Compound, Space group, observed, Theory, Remark, Result
HgAlCrF₅, Imma, -, r2SCAN+U, -, largest local moment 2.98 μ_B; μ_0M_s 0.00 T; E(lowest non-FM order) − E(FM) -9 meV per magnetic atom
orthorhombic dicobalt phosphide, -, -, r2SCAN meta-GGA, -, largest local moment 1.23 μ_B; μ_0M_s 0.00 T; magnitude of the spin polarisation P at the Fermi energy 0.0 %; E(lowest non-FM order) − E(FM) -29 meV per magnetic atom
SrFeO₂F, Ima2, -, r2SCAN+U, -, largest local moment 3.79 μ_B; μ_0M_s 0.00 T; E(lowest non-FM order) − E(FM) -292 meV per magnetic atom
Mn₂Be₁₇, C2/m, -, r2SCAN meta-GGA, -, largest local moment 3.07 μ_B; μ_0M_s 0.38 T; magnitude of the spin polarisation P at the Fermi energy 19 %; E(lowest non-FM order) − E(FM) 55 meV per magnetic atom
CmFe₄P₁₂, Im3̄, -, r2SCAN meta-GGA, -, largest local moment 6.67 μ_B; μ_0M_s 0.31 T; magnitude of the spin polarisation P at the Fermi energy 82 %; E(lowest non-FM order) − E(FM) 14 meV per magnetic atom
BaSrCrWO₆, F4̄3m, -, r2SCAN meta-GGA, -, largest local moment 2.18 μ_B; μ_0M_s 0.19 T; magnitude of the spin polarisation P at the Fermi energy 100 %; E(lowest non-FM order) − E(FM) 203.3 meV per magnetic atom
NbMn6Ga2Ge4, P6/mmm, -, DFT (PBE), -, largest local moment 2.07 μ_B; μ_0M_s 0.74 T; magnitude of the spin polarisation P at the Fermi energy 43 %; E(lowest non-FM order) − E(FM) 13 meV per magnetic atom
UAsSe, P4/nmm, "ordered moment 1.5 μB (ZrSiS type, for U), saturation moment per atom 0.43 μB (4.2 K, spontaneous moment from easy-axis magnetisation)", r2SCAN meta-GGA, the magnetic order is undecided, largest local moment 2.42 μ_B; μ_0M_s 0.45 T; magnitude of the spin polarisation P at the Fermi energy 77 %; E(lowest non-FM order) − E(FM) 1 meV per magnetic atom
Li3MnN2, Pn-3m, -, r2SCAN meta-GGA, -, largest local moment 3.40 μ_B; μ_0M_s 0.00 T; magnitude of the spin polarisation P at the Fermi energy 0.0 %; E(lowest non-FM order) − E(FM) -16 meV per magnetic atom
FeVWO₇, P1̄, -, r2SCAN+U, -, largest local moment 4.00 μ_B; μ_0M_s 0.00 T; E(lowest non-FM order) − E(FM) -4.4 meV per magnetic atom
LiFeS₂, Cm, -, r2SCAN meta-GGA, -, largest local moment 3.45 μ_B; μ_0M_s 0.00 T; E(lowest non-FM order) − E(FM) -418 meV per magnetic atom
LiMnCrF₆, P312, LiMnCrF6 (phase not stated): saturation moment per atom 0.456 μB (4.2 K), r2SCAN meta-GGA, -, largest local moment 4.26 μ_B; μ_0M_s 0.23 T; E(lowest non-FM order) − E(FM) -5 meV per magnetic atom
K2PtCl6-type dirubidium hexafluoromanganate, -, -, DFT (PBE), -, largest local moment 2.39 μ_B; μ_0M_s 0.00 T; E(lowest non-FM order) − E(FM) 0.0 meV per magnetic atom
BaPbLaFeO₆, P1, -, r2SCAN+U, -, largest local moment 3.95 μ_B; μ_0M_s 0.00 T; E(lowest non-FM order) − E(FM) -55 meV per magnetic atom
NaMn₂SbTe, I4₁md, -, r2SCAN meta-GGA, -, largest local moment 4.17 μ_B; μ_0M_s 0.00 T; E(lowest non-FM order) − E(FM) -326.7 meV per magnetic atom
K2Ba2V3F12, P-3, -, r2SCAN+U, -, largest local moment 2.19 μ_B; μ_0M_s 0.00 T; E(lowest non-FM order) − E(FM) -114.9 meV per magnetic atom
potassium tetrafluoroferrate(III), I4₁/a, -, r2SCAN+U, -, largest local moment 3.91 μ_B; μ_0M_s 0.00 T; E(lowest non-FM order) − E(FM) -4 meV per magnetic atom
SrLaFeO₃, R3̄m, -, r2SCAN+U, -, largest local moment 2.92 μ_B; μ_0M_s 0.00 T; E(lowest non-FM order) − E(FM) -213 meV per magnetic atom
Cs5Cu2F8, Immm, -, DFT (PBE), -, largest local moment 0.67 μ_B; μ_0M_s 0.03 T; E(lowest non-FM order) − E(FM) 0.0 meV per magnetic atom
Cu₃BSe₄, I4̄2m, -, HSEsol, -, largest local moment 0.10 μ_B; μ_0M_s 0.05 T
KCeSe₄, P4/nbm, -, r2SCAN meta-GGA, -, largest local moment 0.96 μ_B; μ_0M_s 0.07 T; E(lowest non-FM order) − E(FM) 0.0 meV per magnetic atom
Gd2CoAl3, P63/mmc, -, r2SCAN meta-GGA, -, largest local moment 7.32 μ_B; μ_0M_s 1.44 T; magnitude of the spin polarisation P at the Fermi energy 18 %; E(lowest non-FM order) − E(FM) -28 meV per magnetic atom
BaCuFeSe₃, C2/m, -, r2SCAN meta-GGA, -, largest local moment 3.34 μ_B; μ_0M_s 0.00 T; E(lowest non-FM order) − E(FM) -193 meV per magnetic atom
Cu2V2O7, C2/m, "Cu2V2O7 (Fdd2): ordered moment 0.93 μB (for Cu, neutron diffraction)", DFT (PBEsol), -, largest local moment 0.46 μ_B; μ_0M_s 0.00 T; E(lowest non-FM order) − E(FM) -61 meV per magnetic atom